Computed values

When Ta2WMoS8 (P3m1) is calculated with rVV10, the density of electronic states g(E) within roughly 0.4 eV on either side of the Fermi level is 0.342 states/eV per atom. We ran r2SCAN on substitutional oxygen on the nitrogen site (O(N)) (next to 3 Ga and 3 In) in Sc3In2GaN6 (#164) (1 out of 18) and found that its theoretical largest energy gap near the Fermi level is 1.044 eV and its theoretical energy separation between the highest filled and lowest empty states is 0.000 eV. When Ba2In (#62) is calculated with r2SCAN, the unit-cell parameter a is 8.139 angstrom, the unit-cell edge length b is 5.939 angstrom, the c is 10.98 angstrom, the mass per unit volume is 4.873 g/cm^3, the mean nearest-neighbour (NN) spacing is 3.595 angstrom and the shortest nearest-neighbor distance is 3.552 angstrom. We ran BEEF-vdW on LiSrAs(010) surface (#62) (film thickness 11.2 Å) (remark: doubtful: it includes the strain energy of another functional's geometry) and found that its surface energy per unit area is 0.7 J/m². We ran r2SCAN on Nb substituting for Ti (3-fold site) in Ti2WC2 (R3m) (1 in 14) and found that its density of electronic states g(E) within roughly 0.4 eV on either side of the Fermi level is 0.275 states/eV per atom. We ran r2SCAN on In6Ga4As5P3Sb2 (#8) and found that its ΔH_mix relative to In3Ga2P4Sb (R3m) and In3Ga2As4Sb (R3m) is 5.921 meV atom⁻¹. We ran TASK on AlBSb2 (#122) and found that its hole effective mass m_h* harmonically averaged over directions is 0.304 m0. When substitutional gallium on the calcium site (Ga(Ca)) in scheelite-type CaMoO4 (1 out of 4) is calculated with LDA, the net spin magnetic moment per cell is 0.998 μ_B and the max. atomic spin moment m_s is 0.574 μ_B. We ran r²SCAN+rVV10 on a neutral chlorine-site vacancy (V(Cl)) in CuIn2Se3Cl (#1) (35-atom host supercell, chemical potentials taken from the elemental phases) (remark: doubtful: it includes the strain energy of another functional's geometry) and found that its energy of formation is 3.1 eV. We ran r2SCAN on Ga5Al7(100) surface (#12) (film thickness 19.7 Å) and found that its surface energy per unit area is 0.7 J/m². We ran r2SCAN on fcc Rh and found that its theoretical E_gap is 0.0 eV. In the lab, it shows a band gap of 0 eV (a metal, no gap). When wurtzite GaAs (#186) is calculated with RS-DDH, the theoretical largest energy gap near the Fermi level is 1.153 eV and the theoretical energy separation between the highest filled and lowest empty states is 1.153 eV. Experimentally, GaAs (phase not stated) has a band gap of 1.43 eV (near room temperature).